DFT results

PBEsol gives alpha-HGaO₂ a lattice parameter along the a axis of 9.809 Å, a cell length b of 2.975 Å and a unit-cell parameter c of 4.466 Å. When it is measured, a = 9.782, b = 2.971, c = 4.519 Å (303 K, diffraction, on the paper's own axes).
PBE gives the (11-20) face of InGaAl₂Sb₄ (R3m) (slab thickness = 11.0 Å) an ionization energy of 4.7 eV.
LDA gives the (010) face of MgSn₂O₃ (P2₁/m) (slab thickness = 8.0 Å) (remark: doubtful: it includes the strain energy of another functional's geometry) a surface energy σ of 0.7 J/m².
rev-vdW-DF2 gives Ta₂SiGe (Imm2) a density of states N(E) averaged over approximately EF ± 0.4 eV of 0.435 states/eV per atom.
LDA gives the (001) face of InGaBi₂ (P-4m2) (slab thickness = 9.5 Å) a surface energy σ of 0.4 J/m².
HSE06 gives In2GaPAs2 (P3m1) a computed band gap of 0.3 eV.
EAM (force field) gives the (010) surface of W2Mo (Fmmm) (9.0 Å film) a surface energy σ of 2.4 J/m².
SevenNet-l3i5 (machine-learned potential) predicts that Ni₂Pt₄Ge₃ (Amm2) has a ΔEf of -0.3 eV/atom.
r2SCAN predicts that a film, in (111) orientation, of elemental chromium (Cr) (ca. 11 Å thick) has an electron work function of 4.2 eV.
GW (G0W0@PBE) gives WMo₃Se₂Te₆ (Pm) a computed band gap of 1.0 eV.
rigid-ion Morse (force field) predicts that the (10-10) face of barium zinc oxide (BaZnO₂) (P3₁21) (slab thickness = 6.8 Å) has a surface energy σ of 1.1 J/m².
MACE-MPA-0 (machine-learned potential) predicts that AlInS₃ (R3c) has a transverse wave speed cT in a polycrystalline solid of 2.818 km s⁻¹ and a Debye temperature ΘD from the average sound velocity of 347.3 K.
PBEsol predicts that a neutral O vacancy (next to 2 Ti and 1 V) in TiVO4 (P-421m) (24-atom cell) has an average outward breathing displacement of the defect's nearest neighbours of 0.302 Å and a largest displacement magnitude among host-lattice atoms of 0.372 Å.
PBEsol gives the Pb_Sb defect in schafarzikite-type zinc antimonite (1-in-8 replacement) (remark: doubtful) a net spin magnetization integrated over the cell of 0.424 μB and a largest atomic spin magnetic moment of 0.087 μB.
r2SCAN gives the (11-20) face of In₃Ga₂P₃As₂ (R3m) (slab thickness = 6.1 Å) (remark: doubtful: it includes the strain energy of another functional's geometry) a surface energy σ of 0.7 J/m².
rev-vdW-DF2 gives Sb substituting for Se in MoSeTe (P-3m1) (1 in 8) a lattice parameter along the a axis of 3.438 Å, a unit-cell parameter c of 13.45 Å, a ⟨dNN⟩ (dopant site, 3-fold coordination) of 2.736 Å and a relative variation of the volume per atom of 0.354 %.
PBEsol gives InGa₃Al₂As₂Sb₄ (C2) (remark: doubtful: the cell and its end members may not have kept one structure) an excess enthalpy over a mechanical mixture of F222 In₂AlAsSb₂ and F222 Ga₂AlAsSb₂ of 3.931 meV per atom.
r2SCAN gives PbCdSnTeSe₂ (Cm) (remark: doubtful: it includes the strain energy of another functional's geometry) a ΔEf of -0.5 eV/atom.
PBE predicts that the Ga_Ge defect in Pd₂GeSi (Pmn2₁) (Ga doping level: 25%) has a density of states N(E) averaged over approximately EF ± 0.4 eV of 0.282 states/eV per atom.
PET-OMAD-S (machine-learned potential) predicts that TiTa₂N₃ (I4/mmm) has a ΔEf of -1.4 eV/atom.
r2SCAN gives the (001) face of SnGe (Pmma) (d_slab = 12.5 Å, hydrogen termination) an electron affinity χ of 4.7 eV.
r2SCAN predicts that La₃Y₃Ta₂O₁₄ (Pm) (remark: doubtful) has a me* of 1.53 m₀.
PBE predicts that A15 V3Sn (Pm-3n) (remark: doubtful) has a density of states N(E) averaged over approximately EF ± 0.4 eV of 1.226 states/eV per atom.
PBE+D3(BJ) gives a freestanding sheet of Hf₂ZrS₆ (R-3) (2-layer stack) an electron affinity χ of 5.3 eV.
PBE predicts that BaCo2P2O8 (R-3) has a density of 4.558 g/cm³, a mean nearest-neighbour distance of 1.739 Å, a lattice parameter along the a axis of 4.820 Å, a unit-cell parameter c of 24.18 Å and an avg. distance from P to its 4 NNs of 1.559 Å. When BaCo2P2O8 (R-3) is measured, a = 4.855, c = 23.216 Å.
PBEsol gives Co3Ni2Si10 (C2/m) a density of states N(E) averaged over approximately EF ± 0.4 eV of 0.224 states/eV per atom.
PBE+D3(BJ) predicts that HgZnS₂O₈ (Pm) has a me* of 0.45 m₀.
HSE06 predicts that a freestanding sheet of InSbSeTe₂ (R3m) (2-layer stack) has a computed direct gap Eg,dir of 1.198 eV.
PBE gives the (001) face of monoclinic GaAlO₃ (slab thickness = 22.2 Å) an electron affinity χ of 4.8 eV.
PBEsol gives the (001) surface of Pb3SeTe2 (Immm) (20.1 Å film) a mean nearest-neighbour distance of 3.073 Å, a height difference between the highest and lowest nuclei in the film of 18.07 Å and a minimum distance between any two atoms of 2.896 Å.
PBE+D3(BJ) predicts that the (11-20) face of InBP₂ (P3m1) (slab thickness = 5.5 Å) has a density of states N(E) averaged over approximately EF ± 0.2 eV of 0.307 states/eV per atom.
PBE gives the (101) surface of Cu2TlSe2 (I4/mmm) (7.3 Å film) a density of states N(E) averaged over approximately EF ± 0.2 eV of 0.390 states/eV per atom.